First-principles data

We ran r2SCAN, Reuss's bound at 300 K on MnCoB2 in Pmn21 and found that its r2SCAN Reuss-averaged bulk modulus at room temperature is 234.1 GPa.
We ran r2SCAN, Reuss's bound at 300 K on Mg6ZnBe5Si6O24 in P1 and found that its r2SCAN Reuss-averaged bulk modulus at room temperature is 137.7 GPa.
When full-Heusler Mn2TiSi is calculated with r2SCAN, Reuss's bound at 300 K, the r2SCAN Reuss-averaged bulk modulus at room temperature is 204.8 GPa.
We ran r2SCAN, Reuss's bound at 300 K on aluminum orthoarsenate in I4_1md and found that its r2SCAN Reuss-averaged bulk modulus at room temperature is 215.4 GPa. Experiment gives AlAsO4 (low-quartz type, P3121) a bulk modulus of 36 GPa (single crystal, single-crystal X-ray diffraction in diamond-anvil cell).